Relaxed structures from a DFT study of AlN (P63mc) with Se on 2.78% of the N sites (1.3×10²¹ cm⁻³); periodic array of neutral dopants, at the undoped r2SCAN lattice

They can include metastable forms, forms that only their symmetry keeps from distorting, and reference structures, such as a clean host or a free molecule. Many lattices were held, and may come from another functional.

A doped cell (36 Al, 35 N and 1 Se atoms, net moment 0.9 μB), relaxed in r2SCAN on the undoped crystal's lattice:
72
Lattice="4.6606 -8.0724 0 -9.3212 0 0 0 0 -9.9581" pbc="T T T"
Al 0 -3.588 -9.938
Se -4.661 -6.279 -8.081
N -1.504 -6.265 -8.066
N 1.504 -6.265 -8.066
N -6.251 -3.552 -8.066
N -3.07 -3.552 -8.066
N -7.755 -0.947 -8.066
N -4.661 -0.897 -8.088
N -1.566 -0.947 -8.066
N 0 -3.588 -8.044
Al -1.549 -4.482 -7.469
Al 1.549 -4.482 -7.469
Al 0 -1.799 -7.469
Al 0 -7.199 -7.448
Al -6.194 -1.782 -7.448
Al -3.127 -1.782 -7.448
Al -2.792 -7.357 -7.313
Al 2.792 -7.357 -7.313
Al -4.661 -4.121 -7.313
N -1.555 -4.485 -5.565
N 1.555 -4.485 -5.565
N 0 -1.793 -5.565
N -3.082 -7.19 -5.471
N 0 -7.172 -5.539
N 3.082 -7.19 -5.471
N -4.661 -4.456 -5.471
N -6.217 -1.795 -5.539
N -3.104 -1.795 -5.539
Al -4.661 -6.279 -4.954
Al 0 -3.588 -4.98
Al -4.661 -0.897 -4.96
Al -1.53 -6.263 -4.942
Al 1.53 -6.263 -4.942
Al -6.24 -3.575 -4.942
Al -3.081 -3.575 -4.942
Al -7.769 -0.926 -4.942
Al -1.552 -0.926 -4.942
N -1.534 -6.263 -3.068
N 1.534 -6.263 -3.068
N -6.237 -3.579 -3.068
N -3.084 -3.579 -3.068
N 0 -3.588 -3.081
N -7.771 -0.921 -3.068
N -4.661 -0.897 -3.065
N -1.55 -0.921 -3.068
N -4.661 -6.279 -3.014
Al -3.062 -7.201 -2.542
Al 0 -7.175 -2.475
Al 3.062 -7.201 -2.542
Al -1.543 -4.479 -2.471
Al 1.543 -4.479 -2.471
Al -4.661 -4.433 -2.542
Al -6.214 -1.794 -2.475
Al -3.107 -1.794 -2.475
Al 0 -1.806 -2.471
N -3.064 -7.2 -0.663
N 3.064 -7.2 -0.663
N -4.661 -4.435 -0.663
N 0 -7.175 -0.592
N -1.551 -4.483 -0.582
N 1.551 -4.483 -0.582
N -6.214 -1.794 -0.592
N -3.107 -1.794 -0.592
N 0 -1.797 -0.582
Al -4.661 -6.279 -0.449
Al -1.549 -6.28 -0.003
Al 1.549 -6.28 -0.003
Al -6.215 -3.583 -0.003
Al -3.106 -3.583 -0.003
Al -7.764 -0.9 -0.003
Al -4.661 -0.897 -0.01
Al -1.557 -0.9 -0.003

A doped cell (36 Al, 35 N and 1 Se atoms, net moment 1 μB), relaxed in r2SCAN on the undoped crystal's lattice:
72
Lattice="4.6606 -8.0724 0 -9.3212 0 0 0 0 -9.9581" pbc="T T T"
Al -1.54 -6.29 -9.939
Al -3.11 -3.571 -9.94
Al 0.005 -3.585 -9.94
Se -4.736 -6.322 -8.083
N 1.509 -6.218 -8.116
N -6.231 -3.557 -8.057
N -1.523 -0.966 -8.116
N -7.749 -0.927 -8.057
N -4.725 -0.934 -8.099
N -1.483 -6.294 -8.035
N 0.006 -3.584 -8.048
N -3.085 -3.519 -8.035
Al -1.546 -4.481 -7.464
Al 1.55 -4.483 -7.475
Al -6.229 -1.803 -7.475
Al 0 -1.798 -7.475
Al 0.086 -7.233 -7.434
Al -3.114 -1.691 -7.434
Al 2.682 -7.421 -7.282
Al -2.841 -7.315 -7.338
Al -4.648 -4.184 -7.338
N -1.555 -4.486 -5.563
N 1.551 -4.488 -5.569
N -6.215 -1.795 -5.572
N -0.004 -1.794 -5.569
N -3.076 -7.191 -5.489
N -0.028 -7.17 -5.521
N -4.658 -4.451 -5.489
N -3.116 -1.821 -5.522
N 3.097 -7.181 -5.44
Al -4.656 -6.276 -4.962
Al -6.242 -3.577 -4.957
Al -0.004 -3.59 -4.98
Al -7.772 -0.926 -4.957
Al -4.658 -0.896 -4.964
Al -1.536 -6.256 -4.935
Al 1.523 -6.272 -4.945
Al -3.078 -3.584 -4.935
Al -1.563 -0.927 -4.945
N -1.54 -6.259 -3.06
N 1.528 -6.262 -3.07
N -6.233 -3.579 -3.084
N -3.083 -3.586 -3.06
N -0.005 -3.591 -3.079
N -7.769 -0.918 -3.084
N -4.666 -0.9 -3.068
N -1.552 -0.928 -3.071
N -4.651 -6.273 -3.025
Al 3.065 -7.2 -2.566
Al -3.061 -7.2 -2.538
Al -0.004 -7.178 -2.478
Al -1.547 -4.481 -2.451
Al 1.544 -4.476 -2.481
Al -4.659 -4.433 -2.539
Al -6.218 -1.796 -2.483
Al -3.111 -1.797 -2.478
Al 0.003 -1.806 -2.481
N -3.063 -7.198 -0.656
N 3.067 -7.199 -0.69
N -4.658 -4.436 -0.657
N -0.001 -7.181 -0.595
N -1.555 -4.486 -0.553
N 1.556 -4.473 -0.596
N -6.224 -1.8 -0.603
N -3.112 -1.792 -0.595
N 0.011 -1.797 -0.596
Al -4.664 -6.281 -0.447
Al 1.553 -6.273 -0.025
Al -6.213 -3.585 -0.007
Al -7.764 -0.898 -0.007
Al -4.673 -0.904 -0.015
Al -1.549 -0.9 -0.025
